Calculated properties

hybrid DFT (HSE06) predicts that ordered Ba0.5Sr0.25Ca0.25S (space group P2/m, no. 10) (+2.25% [100] uniaxial strain) has an a of 7.681 angstrom, a cell parameter along the b axis of 4.317 angstrom, a cell parameter along the c axis of 7.503 angstrom, a volumetric mass density of 3.761 g cm⁻³, an average nearest-neighbor distance of 3.031 angstrom and a minimum first-shell distance around S of 2.968 angstrom. hybrid DFT (HSE06) gives ordered Mg0.4Zn0.6S0.8Te0.2 (space group R3m, no. 160) an a of 3.990 angstrom, a cell parameter along the c axis of 49.70 angstrom, a volumetric mass density of 3.639 g cm⁻³, an average nearest-neighbor distance of 2.406 angstrom, a minimum first-shell distance around Te of 2.663 angstrom and a longest Te–X distance (X = first-shell neighbor) of 2.770 angstrom. DFT (r2SCAN) gives Mg2LaPd2 (space group Fmmm, no. 69) an a of 5.876 angstrom, a cell parameter along the b axis of 5.899 angstrom, a cell parameter along the c axis of 12.41 angstrom, a volumetric mass density of 6.184 g cm⁻³, an average nearest-neighbor distance of 2.817 angstrom and an average nearest-neighbor distance around Mg (CN = 8) of 2.828 angstrom. DFT (r2SCAN) predicts that ScHfN2 (space group P4/mmm) has an a of 3.186 angstrom, a cell parameter along the c axis of 4.499 angstrom, a volumetric mass density of 9.146 g cm⁻³, an average nearest-neighbor distance of 2.249 angstrom and a minimum Sc–neighbor distance d_min of 2.249 angstrom. DFT (r2SCAN) gives RuWO5 (space group Amm2, no. 38) an a of 3.728 angstrom, a cell parameter along the b axis of 3.914 angstrom, a cell parameter along the c axis of 12.32 angstrom, a volumetric mass density of 6.739 g cm⁻³ and an average nearest-neighbor distance of 1.876 angstrom. As measured, unstrained Ni3C (trigonal, R-3c) has a = 4.583, c = 12.99 Å and a density of 7.957 g/cm³. DFT (r2SCAN) gives rhombohedral nickel carbide (+1.2% (0001) biaxial strain) an a of 4.605 angstrom, a cell parameter along the c axis of 12.65 angstrom, a volumetric mass density of 8.062 g cm⁻³, an average nearest-neighbor distance of 1.872 angstrom, a minimum first-shell distance around Ni of 1.872 angstrom and a longest Ni–X distance (X = first-shell neighbor) of 1.872 angstrom. r²SCAN+D3(BJ) gives ordered YInSe2.5S0.5 (space group Cm, no. 8) (-3% [001] uniaxial strain) an a of 20.34 angstrom, a cell parameter along the b axis of 4.169 angstrom, a cell parameter along the c axis of 6.910 angstrom, a volumetric mass density of 4.979 g cm⁻³, an average nearest-neighbor distance of 2.624 angstrom and a minimum first-shell distance around Se of 2.529 angstrom. DFT (r2SCAN) predicts that IrAgCu3 (space group Cm, no. 8) has an a of 4.644 angstrom, a cell parameter along the b axis of 2.682 angstrom, a cell parameter along the c axis of 10.81 angstrom, a volumetric mass density of 12.22 g cm⁻³, an average nearest-neighbor distance of 2.583 angstrom and an average nearest-neighbor distance around Ir (CN = 12) of 2.653 angstrom. When PbMoO4 (wulfenite, I41/a) at ambient pressure is measured, a = 5.42, c = 12.1 Å and the density is 6.8 g/cm³ (specific gravity). DFT (r2SCAN) predicts that scheelite-type lead molybdate (6 GPa) has an a of 5.358 angstrom, a cell parameter along the c axis of 11.68 angstrom, a volumetric mass density of 7.277 g cm⁻³, an average nearest-neighbor distance of 1.899 angstrom, a minimum first-shell distance around Pb of 2.539 angstrom and a longest Pb–X distance (X = first-shell neighbor) of 2.564 angstrom. hybrid DFT (HSE06) predicts that ordered In0.25Al0.75As0.25Sb0.75 (space group Cm, no. 8) (3 GPa) has an a of 14.14 angstrom, a cell parameter along the b axis of 4.269 angstrom, a cell parameter along the c axis of 7.406 angstrom, a volumetric mass density of 4.796 g cm⁻³, an average nearest-neighbor distance of 2.557 angstrom and a minimum first-shell distance around As of 2.443 angstrom. DFT (r2SCAN) predicts that Ca3As2P (space group P-62m) has an a of 7.780 angstrom, a cell parameter along the c axis of 5.848 angstrom, a volumetric mass density of 3.262 g cm⁻³, an average nearest-neighbor distance of 2.705 angstrom and an average nearest-neighbor distance around Ca (CN = 6) of 2.992 angstrom. hybrid DFT (HSE06) gives KZn2GaSe4 (space group I-4, no. 82) an a of 6.019 angstrom, a cell parameter along the c axis of 11.95 angstrom, a volumetric mass density of 4.262 g cm⁻³, an average nearest-neighbor distance of 2.537 angstrom and an average nearest-neighbor distance around Zn (CN = 4) of 2.522 angstrom. In experiments on NiSi (Pnma), a = 5.15, b = 3.35, c = 5.6 Å (powder, X-ray diffraction, on the paper's own axes). In experiments on unstrained NiSi (B31 (MnP type), Pnma), the density is 5.86 g/cm³. DFT (r2SCAN) predicts that MnP-type NiSi (space group Pnma) (+0.75% uniaxial strain along [010]) has an a of 5.076 angstrom, a cell parameter along the b axis of 3.391 angstrom, a cell parameter along the c axis of 5.537 angstrom, a volumetric mass density of 6.047 g cm⁻³, an average nearest-neighbor distance of 2.263 angstrom and a minimum first-shell distance around Ni of 2.263 angstrom. rVV10 gives VSnS2Se2 (space group P-3m1, no. 164) an a of 3.619 angstrom, a cell parameter along the c axis of 11.88 angstrom, a volumetric mass density of 4.828 g cm⁻³, an average nearest-neighbor distance of 2.578 angstrom, a minimum first-shell distance around S of 2.591 angstrom and a longest S–X distance (X = first-shell neighbor) of 2.591 angstrom. DFT (r2SCAN) predicts that HfTa2MoO6 (space group R3, no. 146) (remark: doubtful: two programs disagree under PBEsol) has an a of 5.015 angstrom. In the lab, CaO (Fm-3m) shows a = 4.811 Å and a density of 3.32 g/cm³ (lime, cubic). DFT (r2SCAN) gives rock-salt CaO (space group Fm-3m) an a of 4.809 angstrom, a volumetric mass density of 3.349 g cm⁻³, an average nearest-neighbor distance of 2.405 angstrom and an average nearest-neighbor distance around O (CN = 6) of 2.405 angstrom.